Calculated properties

Compound & Symmetry & System & experimental value & Method & Remark & Result \\
\hline
Hf$_3$Si$_3$N$_8$ & #146 & [0001], [1$\bar{1}$00] shear strain component = +2.25% & - & DFT (PBEsol) & - & mean distance to the closest neighbouring atom 1.803 Å; minimum first-shell distance around Hf 1.963 Å; maximum first-shell Hf–neighbour separation r$_{max}$ 2.204 Å \\
Cs5NaSe3 & P-62m & - & - & r2SCAN meta-GGA & - & formation enthalpy -1.16 eV per atom \\
zinc blende CdTe & #216 & - & density = 5.86 g/cm³ (300 K), a = 6.477 Å (sphalerite, 298 K) & r2SCAN meta-GGA & - & mass density 5.702 g/cm3; mean distance to the closest neighbouring atom 2.831 Å; lattice constant a 6.539 Å; average of the 4 shortest interatomic distances from the Te site 2.831 Å \\
GaS & - & free-standing 2D crystal, +0.8% uniaxial strain along the shortest lattice vector & - & HSE06@PBE & - & calculated E$_{gap}$ 3.45 eV \\
Li$_3$Fe$_3$TeO$_8$ & #166 & - & - & DFT (PBEsol) & doubtful & average DOS within approximately ±0.4 eV of the Fermi level 0.398 states/eV per atom; spin polarization P close to the Fermi level -86.27 % \\
HfGeO$_4$ & #65 & - & HfGeO4 (I41/a): bulk modulus = 242 GPa (high-pressure angle-dispersive powder X-ray diffraction) & r2SCAN meta-GGA & - & compression modulus 238 GPa \\
Zn$_2$NCl & #156 & (0001)-plane biaxial strain: +3%, cell clamped out of plane & unstrained Zn2NCl (Pna21): band gap = 3.21 eV & HSE06 hybrid DFT & - & calculated E$_{gap}$ 1.16 eV \\
Pt$_2$CoNi & #119 & lattice fixed to that of Fe$_2$CoNi & - & DFT (PBEsol) & - & average Fermi velocity 2.785 10⁵ m/s; spin polarization P close to the Fermi level -2.57 %; ħω_p (directional average) 5.843 eV; Drude ħω_p (ab-plane component) 6.221 eV; bare c-axis plasma frequency ω$_p$,c 5.004 eV; directionally averaged resistivity–mean free path product 5.236 10⁻¹⁶ Ω m² \\
Bi$_2$S$_3$ & #166 & -1.5% (0001) biaxial strain & Bi2S3 (Pnma): smallest direct gap = 1.7 eV (electrodeposited film) & optB88-vdW & - & calculated min. direct gap 0.653 eV \\
CdSiCS & #156 & -1.5% strain applied along the [0001] axis & - & DFT (PBE) & - & orientationally averaged effective hole mass (harmonic average) 0.473 m₀; ΔE vs. the undeformed cell 3.201 meV/atom; tension-positive uniaxial stress -4.306 GPa \\
ordered GaP$_{0.25}$As$_{0.75}$ & #215 & lattice fixed to that of In$_4$PAs$_3$ & - & r2SCAN meta-GGA & - & mean distance to the closest neighbouring atom 2.601 Å; average of the 4 shortest interatomic distances from the Ga site 2.623 Å \\
ordered Zr$_{0.25}$Ti$_{0.75}$O$_2$ & #3 & +0.8% strain applied along the [001] axis & - & DFT (PBEsol) & - & cell volume per atom 10.7 Å³ per atom \\
GaIn$_2$BSb$_4$ & #6 & - & - & PET-OMat-S (machine-learned potential) & - & compression modulus 45 GPa \\
Mg3Al2N4 & C2/c & - & - & PET-OMAD-S (machine-learned potential) & - & cell volume per atom 10.8 Å³ per atom \\
CsKPtCl$_3$Br$_3$ & #160 & - & - & r2SCAN meta-GGA & - & lowest ω$_{opt}$(Γ) (< 0 if imaginary) 26.25 1/cm \\
Cs$_2$SiF$_6$ & #225 & pressure: 5 GPa & - & HSE06@PBE & - & calculated min. direct gap 10.40 eV \\
SnSi3 & Pm & - & - & SevenNet-l3i5 (machine-learned potential) & - & lowest ω$_{opt}$(Γ) (< 0 if imaginary) 61.88 1/cm \\
ordered InGa$_{0.5}$Al$_{0.5}$O$_3$ & #8 & +1% (100) biaxial strain & - & MACE-MPA-0+D3(BJ) (machine-learned potential) & - & cell volume per atom 11.9 Å³ per atom \\
Na$_4$CuPdF$_8$ & #2 & +1.6% (100) biaxial strain & - & HSE06 hybrid DFT & - & total magnetic moment per atom 0.07 μB per atom \\
2H delafossite CuGaO$_2$ & - & -0.8% (0001) biaxial strain & unstrained CuGaO2 (rhombohedral delafossite, R-3m): highest zone-centre phonon = 729 cm⁻¹ (Raman spectroscopy) & AM05 & without LO-TO splitting & maximum zone-center phonon frequency (no LO-TO splitting) 744 1/cm \\
NbPt$_3$SSe$_7$ & #6 & - & - & r2SCAN+D3(BJ)-ATM & doubtful: it relaxed to a cell whose proportions differ from the given one's by over 8% & cell volume per atom 22.0 Å³ per atom \\
Sc5GaN6 & P4/mmm & - & - & HSE06 hybrid DFT & - & calculated min. direct gap 1.070 eV \\
SnSi2Ge3 & Imm2 & - & - & DFT (PBEsol) & - & transverse elastic wave velocity in the polycrystal 3.183 km s⁻¹; Debye characteristic temperature from elastic data 366.4 K \\
Pb$_3$HfNb$_2$O$_9$ & #65 & - & - & DFT (PBE) & - & average DOS within approximately ±0.4 eV of the Fermi level 0.318 states/eV per atom \\
sinoite (Si$_2$N$_2$O) & - & - & - & PET-MAD-S 1.6+D3(BJ) (machine-learned potential) & - & lowest ω$_{opt}$(Γ) (< 0 if imaginary) 178.9 1/cm \\
SrVSb$_2$ & #139 & -0.5% (110) biaxial strain & - & DFT (PBEsol) & - & lattice constant a 4.186 Å; c-axis length 23.58 Å; mass density 6.143 g/cm3; mean distance to the closest neighbouring atom 2.914 Å; minimum first-shell distance around Sb 2.713 Å; maximum first-shell Sb–neighbour separation r$_{max}$ 2.973 Å \\
In2GaP3 & I-4m2 & - & - & DFT (PBEsol) & - & mass density 4.612 g/cm3; mean distance to the closest neighbouring atom 2.460 Å; lattice constant a 4.044 Å; c-axis length 17.27 Å; average of the 4 shortest interatomic distances from the P site 2.484 Å \\
cubic SrF$_2$ & #225 & - & electronic permittivity = 2.08 (fluorite) & DFT (PBEsol) & - & lowest ω$_{opt}$(Γ) (< 0 if imaginary) 217.1 1/cm; average electronic part of the relative permittivity 2.280 \\
NiSi$_3$P$_4$ & #121 & pressure: 2 GPa & NiSi3P4 (I-42m) at ambient pressure: volume = 17.22 Å³/atom (diffraction) & DFT (PBE) & - & cell volume per atom 17.4 Å³ per atom \\
Ta$_5$MoC$_6$ & #65 & - & - & PW91 & - & average DOS within approximately ±0.4 eV of the Fermi level 0.370 states/eV per atom \\
CdMnO2 & R-3m & +2.25% biaxial strain in the (0001) plane & - & DFT (PBE) & not the ground state & lattice strain perpendicular to the (0001) planes -2.239 % \\
ordered TlBr$_{0.5}$I$_{0.5}$ & #123 & - & - & DFT (PBEsol) & - & compression modulus 19 GPa \\